{"formula": "CsPtF6", "case": "(11-20) film, about 8 Å thick (on the ordered crystal's own axes), with Br for the outermost F", "xc": "HISS+SOC", "calculated band gap [eV]": 0.00}
{"formula": "CaPtCuGa2 intermetallic", "sg": "I-4m2", "case": "(1 0 0) surface, film thickness 6.2 Å", "xc": "DFT-HSE06", "calculated band gap [eV]": 0.00}
{"formula": "lanthanum zinc rhodium germanide (LaZnRhGe2)", "sg": "I-4m2", "case": "(1 0 0) surface, film thickness 6.2 Å", "xc": "DFT-r2SCAN", "calculated band gap [eV]": 0.00}
{"formula": "ilmenite ZnSnO3", "experiment": "optical gap 3.7 eV (at an unstated temperature, by optical absorption)", "xc": "HSEsol", "calculated band gap [eV]": 3.17}
{"formula": "ordered Zn0.5Cd0.5S0.25Te0.75", "sg": "Cmm2", "xc": "PBE0", "calculated band gap [eV]": 2.12}
{"formula": "AuAg5Zn6 intermetallic", "sg": "Cmmm", "case": "(0 1 0) surface, film thickness 19.7 Å", "xc": "DFT-HSE06", "calculated band gap [eV]": 0.00}
{"formula": "ZrNAt", "sg": "Pmmn", "xc": "HSE06+D3", "calculated band gap [eV]": 1.59}
{"formula": "Ca2VIr3 intermetallic", "sg": "P63/mmc", "case": "(10-10) surface, film thickness 14.2 Å", "xc": "DFT-PBEsol", "calculated band gap [eV]": 0.00}
{"formula": "vanadium oxide (VO)", "case": "(11-20)-cut slab, thickness ~9 Å, Se replacing the outermost O atoms", "xc": "DFT (LDA)", "calculated band gap [eV]": 0.00}
{"formula": "ordered Hg0.25Zn0.25Cd0.5S", "sg": "Amm2", "xc": "DFT-HSE06", "calculated band gap [eV]": 1.59}
{"formula": "PdTeSe", "sg": "P21/m", "case": "(010) surface, 5.9 Å film", "xc": "DFT-HSE06", "calculated band gap [eV]": 0.00}
{"formula": "ordered In0.75Ga0.25Te (11-20)", "sg": "R-3m", "case": "film thickness 6.4 Å", "xc": "HISS", "calculated band gap [eV]": 0.00}
{"formula": "Hf2ZrS4Se2", "sg": "C2", "case": "freestanding sheet, 1-layer", "xc": "HSEsol", "calculated band gap [eV]": 1.66}
{"formula": "Sc2Au2Zn3 intermetallic", "sg": "C2/m", "case": "(1 0 0) surface, film thickness 4.4 Å", "xc": "mBEEF", "calculated band gap [eV]": 0.00}
{"formula": "ordered Bi3O4I0.5Cl0.5", "sg": "I4/mmm", "xc": "DD-RSH-CAM", "remark": "doubtful: the cells may differ in a second way, such as a distortion that only some of them made, so their differences needn't come from the stated change", "calculated band gap [eV]": 2.60}
{"formula": "ordered Sc0.5In0.25Al0.25N (1 1 0)", "sg": "P4mm", "case": "film thickness 6.7 Å", "xc": "DFT-HSE06", "calculated band gap [eV]": 2.12}
{"formula": "cobalt nickel zinc germanide (CoNiZnGe)", "sg": "F-43m", "xc": "DFT-HSE06", "calculated band gap [eV]": 0.00}
{"formula": "MgLaZn2In intermetallic", "sg": "I-4m2", "case": "(1 0 0) surface, film thickness 6.6 Å", "xc": "HSE12+SOC", "calculated band gap [eV]": 0.00}
{"formula": "ordered CdS0.6Se0.2Te0.2 (1 0 0)", "sg": "Imm2", "case": "film thickness 8.5 Å", "xc": "DFT-HSE06", "calculated band gap [eV]": 1.84}
{"formula": "MgZr2Au3 intermetallic", "sg": "P4/mmm", "case": "(1 0 1) surface, film thickness 11.9 Å", "xc": "DFT-HSE06", "calculated band gap [eV]": 0.00}
{"formula": "VAlO3", "sg": "P21/m", "case": "(100) surface, 4.9 Å film", "xc": "HISS", "remark": "not the ground state", "calculated band gap [eV]": 3.41}
{"formula": "ZnAlAsS (11-20)", "sg": "R3m", "case": "film thickness 5.9 Å", "xc": "DFT-HSE06", "calculated band gap [eV]": 1.88}
{"formula": "Nb4W3 intermetallic", "sg": "R-3m", "case": "(0001) surface, film thickness 19.4 Å", "xc": "HISS+SOC", "calculated band gap [eV]": 0.00}
{"formula": "CuSbTe", "sg": "Pnma", "case": "(110) surface, 8.2 Å film", "xc": "HSEsol", "calculated band gap [eV]": 0.99}